Simulation summary

## As4S3O [P1, No. 1], +3% biaxial strain in the (001) plane
rVV10 results
cell volume per atom: 23.5 A^3/atom

## MgIn2SeSTe2 [P1, No. 1]
AM05 results
E_f: -0.57 eV per atom

## Bi2O2Te [I4/mmm, No. 139], -1.6% biaxial strain in the (001) plane
MACE-MPA-0 (machine-learned potential) results
cell volume per atom: 20.3 A^3/atom

## La4Ti2MgZnN2 [I4/mmm, No. 139]
MACE-MPA-0 (machine-learned potential) results
E_f: -0.66 eV per atom

## CuNiO2 (copper nickel oxide) [C2/m, No. 12], +0.5% biaxial strain in the (001) plane
r2SCAN+rVV10 results
remark: doubtful
cell volume per atom: 9.5 A^3/atom

## Cs2Rb2AuI2Cl [P2/m, No. 10]
SevenNet-l3i5+D3(BJ) (machine-learned potential) results
shear sound speed (polycrystalline): 1.029 km/s
Debye temperature from elastic constants: 95.46 K

## Mg5ZnO6 (magnesium zinc oxide) [P4/mmm, No. 123], +3% biaxial strain in the (001) plane, other dimensions held
mBJ results
computed energy gap: 4.45 eV

## MnNi7 intermetallic [Fm-3m, No. 225]
GGA-PBEsol results
electronic density of states near the Fermi level (within about 0.2 eV): 1.245 states/eV per atom
spin polarization near the Fermi level: -55.18 %
max. atomic spin moment m_s: 3.162 μB

## ordered SrS0.25Se0.75 [P4/mmm, No. 123]
DFT-LDA results
Debye temperature from elastic constants: 289.5 K

## Ti2RuSi2 [P4/mbm]
HSE06 hybrid DFT results
remark: doubtful: it includes the strain energy of another functional's geometry
E_f: -0.91 eV per atom

## Hf3RuIn2 intermetallic [P4/mmm, No. 123]
r2SCAN meta-GGA results
electronic density of states near the Fermi level (within about 0.2 eV): 0.653 states/eV per atom
direction-averaged ω_p: 3.455 eV
in-plane Drude plasma frequency: 3.665 eV
ω_p ∥ c: 2.991 eV
direction-averaged ρλ: 16.28 10⁻¹⁶ Ω m²
in-plane ρλ product: 14.74 10⁻¹⁶ Ω m²

## Fe2Ni3Au [P4/mmm], on the lattice of Fe2Ni3Cu
r2SCAN meta-GGA results
computed energy gap: 0.00 eV

## CsRb3K2As2 (cesium rubidium potassium arsenide) [P3m1, No. 156]
GGA-PBEsol results
c33: 25.10 GPa
c44: 5.42 GPa
ν (Hill average): 0.289
polycrystalline longitudinal elastic wave velocity v_l: 2.579 km/s
shear sound speed (polycrystalline): 1.404 km/s
Debye temperature from elastic constants: 135.9 K

## Li2LaLuTe4 (lithium lanthanum lutetium telluride) [P2/m, No. 10]
r2SCAN meta-GGA results
mean distance between the lutetium site and the 6 closest atoms: 3.062 angstrom

## Ba2SrCu3O6 (barium strontium copper oxide) [C2/m, No. 12], +2.4% biaxial strain in the (100) plane, other dimensions held
PET-OMAD-S (machine-learned potential) results
remark: without LO-TO splitting
ω_max(Γ): 384 cm^-1

## AgZn3InS5 (silver zinc indium sulfide) [P1, No. 1]
r2SCAN+SOC results
computed minimum vertical band gap: 1.736 eV

## BaMgNa2V2O8 [P-3, No. 147]
GGA-PBEsol results
softest optical mode frequency at q = 0 (negative if unstable): 50.46 cm^-1
mean clamped-ion dielectric constant: 3.494
long-wavelength refractive index n_∞ averaged over polarisation directions: 1.869
linear birefringence (e-ray index minus o-ray index): -0.035

## MnFe intermetallic [P4/mmm, No. 123]
r2SCAN meta-GGA results
remark: doubtful
mixing energy relative to Fe and Mn in the Fm-3m structure: -35.82 meV/atom

## TiMn7Ge4 (titanium manganese germanide) [C2/m, No. 12]
PBEsol+DMFT results
largest long-lived d-shell local moment in the paramagnetic state: 2.569 μB
largest instantaneous d-shell magnetic moment: 2.975 μB

## WNbS2Se2 [Amm2, No. 38]
HSE06+D3(BJ) results
cell volume per atom: 18.5 A^3/atom

## ZrS (zirconium sulfide) [P4/nmm, No. 129], +2% biaxial strain in the (001) plane
HSE06 hybrid DFT results
cell volume per atom: 18.0 A^3/atom
lab value: unstrained ZrS (P4/nmm): volume = 19.88 Å³/atom (diffraction)

## ordered HgS0.8Se0.2 [Cm, No. 8]
r2SCAN meta-GGA results
softest optical mode frequency at q = 0 (negative if unstable): 18.38 cm^-1

## TeO2 [Fdd2, No. 43], +1% biaxial strain in the (001) plane
r2SCAN meta-GGA results
softest optical mode frequency at q = 0 (negative if unstable): 135.6 cm^-1
mean clamped-ion dielectric constant: 4.400
long-wavelength refractive index n_∞ averaged over polarisation directions: 2.098
lab value: unstrained TeO2 (alpha, tetragonal paratellurite, P41212): electronic permittivity = 5.38 (single crystal, along c, 300 K, FT-IR reflectance); unstrained TeO2 (phase not stated): refractive index = 2.26 (at 633 nm, circularly polarised light)

## antiferroelectric KCN
DFT-LDA results
cell volume per atom: 20.3 A^3/atom